Calculated properties

monoclinic PbSc2Te4 (No. 12) by Boltzmann equation in r2SCAN+rVV10 -> wave-like tunneling fraction of the lattice thermal conductivity at 300 K from the Boltzmann transport equation with r2SCAN 7.42 %, ratio of maximum to minimum directional lattice thermal conductivity at 300 K from the Boltzmann transport equation with the r2SCAN functional 1.67, smallest principal value of the lattice thermal conductivity tensor at 300 K from the Boltzmann transport equation with r²SCAN 1.00 W m-1 K-1, mean relative spectral width of the phonon modes at 300 K from Boltzmann transport theory at the r²SCAN level 2.88 %, r2SCAN BTE lattice thermal conductivity at 300 K, averaged over x, y and z 1.29 W m-1 K-1
trigonal YIr2O6 (No. 162) by Boltzmann equation in r2SCAN -> wave-like tunneling fraction of the lattice thermal conductivity at 300 K from the Boltzmann transport equation with r2SCAN 2.18 %, mean phonon Γ/ω (r2SCAN, 300 K) 1.0 %
orthorhombic samarium aluminate by Boltzmann equation in r2SCAN -> wave-like tunneling fraction of the lattice thermal conductivity at 300 K from the Boltzmann transport equation with r2SCAN 7.89 %, ratio of maximum to minimum directional lattice thermal conductivity at 300 K from the Boltzmann transport equation with the r2SCAN functional 1.29, smallest principal value of the lattice thermal conductivity tensor at 300 K from the Boltzmann transport equation with r²SCAN 7.61 W m-1 K-1, mean relative spectral width of the phonon modes at 300 K from Boltzmann transport theory at the r²SCAN level 1.91 %, mean phonon thermal conductivity at 300 K calculated with the r2SCAN functional 8.64 W m-1 K-1
orthorhombic Cu2BS3 (No. 36) by Boltzmann equation in r2SCAN -> wave-like tunneling fraction of the lattice thermal conductivity at 300 K from the Boltzmann transport equation with r2SCAN 2.27 %, mean relative spectral width of the phonon modes at 300 K from Boltzmann transport theory at the r²SCAN level 1.82 %
tetragonal AgCuHgGeSe4 (No. 82) by Boltzmann equation in r2SCAN+rVV10 -> wave-like tunneling fraction of the lattice thermal conductivity at 300 K from the Boltzmann transport equation with r2SCAN 19.00 %, mean relative spectral width of the phonon modes at 300 K from Boltzmann transport theory at the r²SCAN level 6.00 %
BiGaS3 (P21/m) by Boltzmann equation in r2SCAN+rVV10 -> wave-like tunneling fraction of the lattice thermal conductivity at 300 K from the Boltzmann transport equation with r2SCAN 4.06 %, ratio of maximum to minimum directional lattice thermal conductivity at 300 K from the Boltzmann transport equation with the r2SCAN functional 6.72, mean relative spectral width of the phonon modes at 300 K from Boltzmann transport theory at the r²SCAN level 2.77 %, r2SCAN BTE lattice thermal conductivity at 300 K, averaged over x, y and z 3.17 W m-1 K-1
orthorhombic BaSrCaP2 (No. 36) by Boltzmann equation in r2SCAN+rVV10 -> wave-like tunneling fraction of the lattice thermal conductivity at 300 K from the Boltzmann transport equation with r2SCAN 5.89 %, ratio of maximum to minimum directional lattice thermal conductivity at 300 K from the Boltzmann transport equation with the r2SCAN functional 1.36, smallest principal value of the lattice thermal conductivity tensor at 300 K from the Boltzmann transport equation with r²SCAN 1.68 W m-1 K-1, mean relative spectral width of the phonon modes at 300 K from Boltzmann transport theory at the r²SCAN level 2.10 %, average lattice thermal conductivity at 300 K (r2SCAN+rVV10) 1.99 W m-1 K-1
orthorhombic ordered Mg0.4Cd0.2Zn0.4Se (No. 44) by Boltzmann equation in r2SCAN+rVV10 -> wave-like tunneling fraction of the lattice thermal conductivity at 300 K from the Boltzmann transport equation with r2SCAN 2.17 %, ratio of maximum to minimum directional lattice thermal conductivity at 300 K from the Boltzmann transport equation with the r2SCAN functional 1.63, smallest principal value of the lattice thermal conductivity tensor at 300 K from the Boltzmann transport equation with r²SCAN 4.89 W m-1 K-1, mean relative spectral width of the phonon modes at 300 K from Boltzmann transport theory at the r²SCAN level 1.15 %, r2SCAN BTE lattice thermal conductivity at 300 K, averaged over x, y and z 6.47 W m-1 K-1
monoclinic Na4GaAl2Si3O12Br (No. 9) by Boltzmann equation in r2SCAN -> wave-like tunneling fraction of the lattice thermal conductivity at 300 K from the Boltzmann transport equation with r2SCAN 18.25 %, mean phonon Γ/ω (r2SCAN, 300 K) 2.5 %
Ca3AlSb3 (Pnma) by Boltzmann equation in r2SCAN -> wave-like tunneling fraction of the lattice thermal conductivity at 300 K from the Boltzmann transport equation with r2SCAN 9.21 %, ratio of maximum to minimum directional lattice thermal conductivity at 300 K from the Boltzmann transport equation with the r2SCAN functional 2.49, smallest principal value of the lattice thermal conductivity tensor at 300 K from the Boltzmann transport equation with r²SCAN 1.02 W m-1 K-1, mean relative spectral width of the phonon modes at 300 K from Boltzmann transport theory at the r²SCAN level 1.70 %, mean phonon thermal conductivity at 300 K calculated with the r2SCAN functional 1.7 W m-1 K-1
trigonal LaGeSbO6 (No. 149) by Boltzmann equation in r2SCAN -> wave-like tunneling fraction of the lattice thermal conductivity at 300 K from the Boltzmann transport equation with r2SCAN 2.46 %, ratio of maximum to minimum directional lattice thermal conductivity at 300 K from the Boltzmann transport equation with the r2SCAN functional 1.33, smallest principal value of the lattice thermal conductivity tensor at 300 K from the Boltzmann transport equation with r²SCAN 7.58 W m-1 K-1, mean relative spectral width of the phonon modes at 300 K from Boltzmann transport theory at the r²SCAN level 1.15 %, mean phonon thermal conductivity at 300 K calculated with the r2SCAN functional 9.24 W m-1 K-1
tetragonal CdSb2 (No. 98) by Boltzmann equation in r2SCAN+rVV10 -> wave-like tunneling fraction of the lattice thermal conductivity at 300 K from the Boltzmann transport equation with r2SCAN 5.14 %, κ_L,max/κ_L,min (r2SCAN+vdW, 300 K) 1.89, lattice thermal conductivity along the least conductive direction at 300 K (dispersion-corrected r2SCAN) 1.34 W m-1 K-1, mean relative phonon linewidth at 300 K (dispersion-corrected r2SCAN) 3.1 %, r2SCAN BTE lattice thermal conductivity at 300 K, averaged over x, y and z 1.73 W m-1 K-1
hexagonal lithium peroxide (No. 194) by Boltzmann equation in r2SCAN -> wave-like tunneling fraction of the lattice thermal conductivity at 300 K from the Boltzmann transport equation with r2SCAN 8.07 %, ratio of maximum to minimum directional lattice thermal conductivity at 300 K from the Boltzmann transport equation with the r2SCAN functional 1.28, smallest principal value of the lattice thermal conductivity tensor at 300 K from the Boltzmann transport equation with r²SCAN 5.70 W m-1 K-1, mean relative spectral width of the phonon modes at 300 K from Boltzmann transport theory at the r²SCAN level 3.98 %, mean phonon thermal conductivity at 300 K calculated with the r2SCAN functional 6.75 W m-1 K-1
monoclinic Ca3Ga2P4 (No. 15) by Boltzmann equation in r2SCAN+rVV10 -> wave-like tunneling fraction of the lattice thermal conductivity at 300 K from the Boltzmann transport equation with r2SCAN 11.16 %, ratio of maximum to minimum directional lattice thermal conductivity at 300 K from the Boltzmann transport equation with the r2SCAN functional 1.35, smallest principal value of the lattice thermal conductivity tensor at 300 K from the Boltzmann transport equation with r²SCAN 2.10 W m-1 K-1, mean relative spectral width of the phonon modes at 300 K from Boltzmann transport theory at the r²SCAN level 2.38 %, r2SCAN BTE lattice thermal conductivity at 300 K, averaged over x, y and z 2.53 W m-1 K-1
monoclinic ordered CdSiAs1.5P0.5 (No. 5) by Boltzmann equation in r2SCAN -> wave-like tunneling fraction of the lattice thermal conductivity at 300 K from the Boltzmann transport equation with r2SCAN 0.71 %, ratio of maximum to minimum directional lattice thermal conductivity at 300 K from the Boltzmann transport equation with the r2SCAN functional 1.19, smallest principal value of the lattice thermal conductivity tensor at 300 K from the Boltzmann transport equation with r²SCAN 7.64 W m-1 K-1, mean relative spectral width of the phonon modes at 300 K from Boltzmann transport theory at the r²SCAN level 0.96 %, mean phonon thermal conductivity at 300 K calculated with the r2SCAN functional 8.37 W m-1 K-1
pyrochlore lutetium stannate by Boltzmann equation in r2SCAN -> wave-like tunneling fraction of the lattice thermal conductivity at 300 K from the Boltzmann transport equation with r2SCAN 25.83 %, ratio of maximum to minimum directional lattice thermal conductivity at 300 K from the Boltzmann transport equation with the r2SCAN functional 1.00, smallest principal value of the lattice thermal conductivity tensor at 300 K from the Boltzmann transport equation with r²SCAN 2.27 W m-1 K-1, mean relative spectral width of the phonon modes at 300 K from Boltzmann transport theory at the r²SCAN level 5.19 %, mean phonon thermal conductivity at 300 K calculated with the r2SCAN functional 2.27 W m-1 K-1
monoclinic LaBiO4 (No. 15) by Boltzmann equation in r2SCAN -> wave-like tunneling fraction of the lattice thermal conductivity at 300 K from the Boltzmann transport equation with r2SCAN 7.09 %, ratio of maximum to minimum directional lattice thermal conductivity at 300 K from the Boltzmann transport equation with the r2SCAN functional 1.47, smallest principal value of the lattice thermal conductivity tensor at 300 K from the Boltzmann transport equation with r²SCAN 3.72 W m-1 K-1, mean phonon Γ/ω (r2SCAN, 300 K) 2.4 %, r2SCAN BTE lattice thermal conductivity at 300 K, averaged over x, y and z 4.38 W m-1 K-1
tetragonal ordered Mg0.4Cd0.2Zn0.4S (No. 119) by Boltzmann equation in r2SCAN -> wave-like tunneling fraction of the lattice thermal conductivity at 300 K from the Boltzmann transport equation with r2SCAN 1.60 %, ratio of maximum to minimum directional lattice thermal conductivity at 300 K from the Boltzmann transport equation with the r2SCAN functional 1.69, smallest principal value of the lattice thermal conductivity tensor at 300 K from the Boltzmann transport equation with r²SCAN 6.31 W m-1 K-1, mean relative spectral width of the phonon modes at 300 K from Boltzmann transport theory at the r²SCAN level 1.39 %, r2SCAN BTE lattice thermal conductivity at 300 K, averaged over x, y and z 9.19 W m-1 K-1, r2SCAN orientationally averaged lattice thermal conductivity κ_lat for 20 nm grains at 300 K 2.71 W m-1 K-1
tetragonal ordered Mg0.5Cd0.5SnAs2 (No. 82) by Boltzmann equation in r2SCAN+rVV10 -> wave-like tunneling fraction of the lattice thermal conductivity at 300 K from the Boltzmann transport equation with r2SCAN 0.86 %, ratio of maximum to minimum directional lattice thermal conductivity at 300 K from the Boltzmann transport equation with the r2SCAN functional 1.06, smallest principal value of the lattice thermal conductivity tensor at 300 K from the Boltzmann transport equation with r²SCAN 7.56 W m-1 K-1, mean relative spectral width of the phonon modes at 300 K from Boltzmann transport theory at the r²SCAN level 0.97 %, average lattice thermal conductivity at 300 K (r2SCAN+rVV10) 7.85 W m-1 K-1
zinc-blende gallium nitride (No. 216) by Boltzmann equation in r2SCAN -> wave-like tunneling fraction of the lattice thermal conductivity at 300 K from the Boltzmann transport equation with r2SCAN 1.00 %, ratio of maximum to minimum directional lattice thermal conductivity at 300 K from the Boltzmann transport equation with the r2SCAN functional 1.00, smallest principal value of the lattice thermal conductivity tensor at 300 K from the Boltzmann transport equation with r²SCAN 224.11 W m-1 K-1, mean relative spectral width of the phonon modes at 300 K from Boltzmann transport theory at the r²SCAN level 0.20 %, mean phonon thermal conductivity at 300 K calculated with the r2SCAN functional 224.0 W m-1 K-1; vs measured: GaN (P63mc): thermal conductivity = 230 W/(m K) (295 K)
monoclinic ZnBe2Se3 (No. 9) by Boltzmann equation in r2SCAN -> wave-like tunneling fraction of the lattice thermal conductivity at 300 K from the Boltzmann transport equation with r2SCAN 0.63 %, ratio of maximum to minimum directional lattice thermal conductivity at 300 K from the Boltzmann transport equation with the r2SCAN functional 1.16, smallest principal value of the lattice thermal conductivity tensor at 300 K from the Boltzmann transport equation with r²SCAN 17.58 W m-1 K-1, mean relative spectral width of the phonon modes at 300 K from Boltzmann transport theory at the r²SCAN level 0.55 %, r2SCAN BTE lattice thermal conductivity at 300 K, averaged over x, y and z 19.31 W m-1 K-1
tetragonal In2SnO5 (No. 141) by Boltzmann equation in r2SCAN -> wave-like tunneling fraction of the lattice thermal conductivity at 300 K from the Boltzmann transport equation with r2SCAN 22.44 %, ratio of maximum to minimum directional lattice thermal conductivity at 300 K from the Boltzmann transport equation with the r2SCAN functional 2.52, smallest principal value of the lattice thermal conductivity tensor at 300 K from the Boltzmann transport equation with r²SCAN 1.23 W m-1 K-1, mean relative spectral width of the phonon modes at 300 K from Boltzmann transport theory at the r²SCAN level 6.52 %, mean phonon thermal conductivity at 300 K calculated with the r2SCAN functional 2.47 W m-1 K-1
orthorhombic calcium metavanadate (CaV2O6) (No. 60) by Boltzmann equation in r2SCAN -> wave-like tunneling fraction of the lattice thermal conductivity at 300 K from the Boltzmann transport equation with r2SCAN 18.00 %, ratio of maximum to minimum directional lattice thermal conductivity at 300 K from the Boltzmann transport equation with the r2SCAN functional 2.25, smallest principal value of the lattice thermal conductivity tensor at 300 K from the Boltzmann transport equation with r²SCAN 2.34 W m-1 K-1, mean relative spectral width of the phonon modes at 300 K from Boltzmann transport theory at the r²SCAN level 2.40 %, r2SCAN BTE lattice thermal conductivity at 300 K, averaged over x, y and z 3.64 W m-1 K-1
orthorhombic CaTi2SnO6 (No. 38) by Boltzmann equation in r2SCAN -> wave-like tunneling fraction of the lattice thermal conductivity at 300 K from the Boltzmann transport equation with r2SCAN 9.19 %, ratio of maximum to minimum directional lattice thermal conductivity at 300 K from the Boltzmann transport equation with the r2SCAN functional 2.02, smallest principal value of the lattice thermal conductivity tensor at 300 K calculated with the r²SCAN functional 3.36 W m-1 K-1, mean relative spectral width of the phonon modes at 300 K from Boltzmann transport theory at the r²SCAN level 2.49 %, r2SCAN BTE lattice thermal conductivity at 300 K, averaged over x, y and z 5.20 W m-1 K-1
monoclinic ordered In0.25Al0.75N (No. 8) by Boltzmann equation in r2SCAN -> wave-like tunneling fraction of the lattice thermal conductivity at 300 K from the Boltzmann transport equation with r2SCAN 0.00 %, ratio of maximum to minimum directional lattice thermal conductivity at 300 K from the Boltzmann transport equation with the r2SCAN functional 1.58, smallest principal value of the lattice thermal conductivity tensor at 300 K from the Boltzmann transport equation with r²SCAN 69.33 W m-1 K-1, mean phonon Γ/ω (r2SCAN, 300 K) 0.3 %, r2SCAN BTE lattice thermal conductivity at 300 K, averaged over x, y and z 85.35 W m-1 K-1
hexagonal CeOBr2 (No. 194) by Boltzmann equation in r2SCAN+rVV10 -> wave-like tunneling fraction of the lattice thermal conductivity at 300 K from the Boltzmann transport equation with r2SCAN 2.37 %, ratio of maximum to minimum directional lattice thermal conductivity at 300 K from the Boltzmann transport equation with the r2SCAN functional 3.95, smallest principal value of the lattice thermal conductivity tensor at 300 K from the Boltzmann transport equation with r²SCAN 1.15 W m-1 K-1, mean relative spectral width of the phonon modes at 300 K from Boltzmann transport theory at the r²SCAN level 2.44 %, r2SCAN BTE lattice thermal conductivity at 300 K, averaged over x, y and z 3.42 W m-1 K-1
CuAlTe2 (I-42d) by Boltzmann equation in r2SCAN -> wave-like tunneling fraction of the lattice thermal conductivity at 300 K from the Boltzmann transport equation with r2SCAN 1.13 %, ratio of maximum to minimum directional lattice thermal conductivity at 300 K from the Boltzmann transport equation with the r2SCAN functional 1.01, smallest principal value of the lattice thermal conductivity tensor at 300 K from the Boltzmann transport equation with r²SCAN 9.70 W m-1 K-1, mean relative spectral width of the phonon modes at 300 K from Boltzmann transport theory at the r²SCAN level 1.03 %, mean phonon thermal conductivity at 300 K calculated with the r2SCAN functional 9.8 W m-1 K-1; vs measured: thermal conductivity = 0.032 W/(cm K) (chalcopyrite)
Ca6HfO8 (Fm-3m) by Boltzmann equation in r2SCAN -> wave-like tunneling fraction of the lattice thermal conductivity at 300 K from the Boltzmann transport equation with r2SCAN 4.75 %, ratio of maximum to minimum directional lattice thermal conductivity at 300 K from the Boltzmann transport equation with the r2SCAN functional 1.00, smallest principal value of the lattice thermal conductivity tensor at 300 K from the Boltzmann transport equation with r²SCAN 7.53 W m-1 K-1, mean phonon Γ/ω (r2SCAN, 300 K) 1.8 %, mean phonon thermal conductivity at 300 K calculated with the r2SCAN functional 7.53 W m-1 K-1
monoclinic CaZn3O4 (No. 8) by Boltzmann equation in r2SCAN -> wave-like tunneling fraction of the lattice thermal conductivity at 300 K from the Boltzmann transport equation with r2SCAN 2.23 %, ratio of maximum to minimum directional lattice thermal conductivity at 300 K from the Boltzmann transport equation with the r2SCAN functional 1.70, smallest principal value of the lattice thermal conductivity tensor at 300 K from the Boltzmann transport equation with r²SCAN 7.46 W m-1 K-1, mean relative spectral width of the phonon modes at 300 K from Boltzmann transport theory at the r²SCAN level 1.71 %, mean phonon thermal conductivity at 300 K calculated with the r2SCAN functional 9.98 W m-1 K-1
orthorhombic MgCd2S3 (No. 36) by Boltzmann equation in r2SCAN+rVV10 -> wave-like tunneling fraction of the lattice thermal conductivity at 300 K from the Boltzmann transport equation with r2SCAN 1.32 %, ratio of maximum to minimum directional lattice thermal conductivity at 300 K from the Boltzmann transport equation with the r2SCAN functional 1.23, smallest principal value of the lattice thermal conductivity tensor at 300 K from the Boltzmann transport equation with r²SCAN 5.64 W m-1 K-1, mean relative spectral width of the phonon modes at 300 K from Boltzmann transport theory at the r²SCAN level 1.31 %, r2SCAN BTE lattice thermal conductivity at 300 K, averaged over x, y and z 6.24 W m-1 K-1
tetragonal ordered CdSn0.5Si0.5P2 (No. 82) by Boltzmann equation in r2SCAN -> wave-like tunneling fraction of the lattice thermal conductivity at 300 K from the Boltzmann transport equation with r2SCAN 0.00 %, ratio of maximum to minimum directional lattice thermal conductivity at 300 K from the Boltzmann transport equation with the r2SCAN functional 1.13, smallest principal value of the lattice thermal conductivity tensor at 300 K from the Boltzmann transport equation with r²SCAN 10.94 W m-1 K-1, mean relative spectral width of the phonon modes at 300 K from Boltzmann transport theory at the r²SCAN level 1.00 %, mean phonon thermal conductivity at 300 K calculated with the r2SCAN functional 11.9 W m-1 K-1
rhombohedral ordered Mg0.5Zn0.5Te0.5Se0.5 (No. 160) by Boltzmann equation in r2SCAN+rVV10 -> wave-like tunneling fraction of the lattice thermal conductivity at 300 K from the Boltzmann transport equation with r2SCAN 0.00 %, ratio of maximum to minimum directional lattice thermal conductivity at 300 K from the Boltzmann transport equation with the r2SCAN functional 1.34, smallest principal value of the lattice thermal conductivity tensor at 300 K from the Boltzmann transport equation with r²SCAN 11.13 W m-1 K-1, mean relative spectral width of the phonon modes at 300 K from Boltzmann transport theory at the r²SCAN level 0.90 %, average lattice thermal conductivity at 300 K (r2SCAN+rVV10) 13.68 W m-1 K-1